Within r2SCAN+rVV10, against HSE06's band edges, the Sb_{S} defect in ordered Hg₀.₂₅Cd₀.₇₅S (space group P4̄3m) is found to have an energy of the defect's acceptor level (E_VBM = 0) of 1.07 eV, a defect PL peak position of 0.25 eV and a classical carrier capture barrier ΔEb of 0.05 eV.

Na₂O₂ (sodium peroxide) (space group P6̄2m) was studied in r2SCAN+rVV10, where its formation energy from the elements equals -1.24 eV/atom. As measured, it has a formation enthalpy of -510.9 kJ/mol (298 K).

Al₈IrHf₂ (space group P4/mmm) was studied in DFT-r2SCAN, where its mass per unit volume equals 6.87 g/cm3, its E_compound − E_competing phases equals 30 meV/atom, its atomization energy per atom equals 4.96 eV/atom and its total DOS at the Fermi energy equals 0.33 per eV per atom.

Zr2Be3Si (space group Fmmm) was studied in DFT-r2SCAN, where its shear modulus G equals 96 GPa and its elastic modulus (E) equals 233 GPa.

Within DFT-r2SCAN, Ni₃ThSi₂ (space group C2/m) is found to have a formation energy from the elements of -0.73 eV/atom.

HfGeSe (space group P4/nmm) was studied in DFT-r2SCAN, where its mass per unit volume equals 9.71 g/cm3, its E_compound − E_competing phases equals -28 meV/atom, its atomization energy per atom equals 5.30 eV/atom and its total DOS at the Fermi energy equals 0.11 per eV per atom. Measurements on HfGeSe (P4/nmm) find a density of 9.8 g/cm³ (tetragonal, X-ray density from lattice parameters).

Zr₂CO (space group R3̄m) was studied in DFT-r2SCAN, where its shear modulus G equals 121 GPa and its elastic modulus (E) equals 304 GPa.

A (100) slab of VMnCuO₄ (space group Cmcm) was studied in r2SCAN+U+rVV10, where its E_surf equals 0.88 J/m^2.

Within DFT-r2SCAN, a (211) slab of GaFe₄ (space group I4/m) is found to have a work function φ of 3.90 eV.

CuBaSeF (space group P4/nmm) (gap: HSE06, wavelength: 589, thickness: 500) was studied in an independent-particle absorption spectrum (r2SCAN, shifted to HSE06's gap), where its calculated blueshift of the optical absorption onset from the electronic band gap equals 0.28 eV, its 589 nm refractive index equals 2.45 and its double refraction for 589 nm light equals 0.214.

Within DFT-r2SCAN, the Mgᵢ defect in AlMo₂Nb₂C₃ (space group P6₃/mmc) (remark: for that concentration alone, with the framework broken) is found to have an Eb of one added Mg atom of -0.94 eV.

Within DFT-r2SCAN, Mn₃GaN (manganese gallium nitride) (space group Pm3̄m) is found to have a V/N of 12.7 Å³ per atom. Measurements on it find a volume of 11.85 Å³/atom (diffraction).

Within DFT-HSE06, BeBa₇Ge₈O₂₄ (space group P1) is found to have a V/N of 17.2 Å³ per atom.

BaAuGa (space group P213) was studied in r2SCAN+rVV10, where its calculated bandgap equals 0.00 eV.

Within DFT-HSE06, CsU3O9 (space group P6/mmm) is found to have a calculated bandgap of 0.00 eV.

Within r2SCAN+rVV10, a (110) slab of AuLiS (space group Fddd) is found to have an E_surf of 0.63 J/m^2.

Within DFT-HSE06, Sr₃ZnTa₂O₉ (strontium zinc tantalate) (space group P3̄m1) is found to have a calculated minimum direct band gap of 5.29 eV and a calculated band-gap energy (incl. SOC) of 4.91 eV.

Sr₁₆Ge₁₅NbO₄₈ (space group Fm3̄m) was studied in r2SCANh, where its calculated bandgap equals 0.00 eV.

Within DFT-r2SCAN, CuAu2SbO4 (space group P1) is found to have a formation energy from the elements of -0.48 eV/atom.

Within DFT-r2SCAN, the (30-1) surface of BiSc6Se3 (space group P21/m) is found to have a work function φ of 3.26 eV.

Within HSE06, as a correction to r2SCAN+rVV10, the (100) surface of Sr2ScRuO6 (space group C2/m) (remark: from the mean of two faces 1.8 eV apart; about 1.6 eV more on a face of like energy) is found to have a HSE06-calculated ionization energy (IE) of 5.39 eV and a HSE06 electron affinity of 3.35 eV.

Mg6NiO8 (space group Fm-3m) was studied in r2SCAN+U, where its calculated bandgap equals 2.06 eV.

Within DFT-r2SCAN, the (102) surface of TbNi2P2 (space group I4/mmm) (no spin) is found to have a work function φ of 4.23 eV.

Within DFT-r2SCAN, Ca12Al14O33 (space group I-4) is found to have a mass per unit volume of 2.69 g/cm3, an E_compound − E_competing phases of 17 meV/atom and an atomization energy per atom of 6.16 eV/atom. In experiments on Ca12Al14O33 (cubic, I-43d), the density is 2.7 g/cm³ (single crystal).

Within DFT-PBEsol, AgYbGe (space group P6̄2m) is found to have a V/N of 19.9 Å³ per atom. In experiments on AgYbGe (P-62m), the volume is 19.81 Å³/atom (diffraction).

Within DFT-r2SCAN, CsCl-type RhHf is found to have a compression modulus of 190 GPa.

A (102) slab of Al₂GeTe (space group I4̄2d) was studied in DFT-r2SCAN, where its E_surf equals 0.72 J/m^2.

ScZn₂SbO₆ (space group R3) was studied in DFT-HSE06, where its V/N equals 11.1 Å³ per atom.

BaSn2S3 (space group P21/m) was studied in r2SCAN+rVV10, where its shear modulus G equals 22 GPa and its elastic modulus (E) equals 54 GPa.

Within DFT-HSE06, Ti₂ON₂ (space group P1) is found to have a HSE06 minimum same-k energy spacing from the lowest conduction band to the next near the conduction band minimum (up to 5 eV) of 0.72 eV.

The (102) surface of Ca3Pt2Cu (space group Pnma) was studied in DFT-r2SCAN, where its work function φ equals 2.89 eV.

Within DFT-r2SCAN, a (100) slab of D022-Mn₃Ge is found to have an E_surf of 1.56 J/m^2.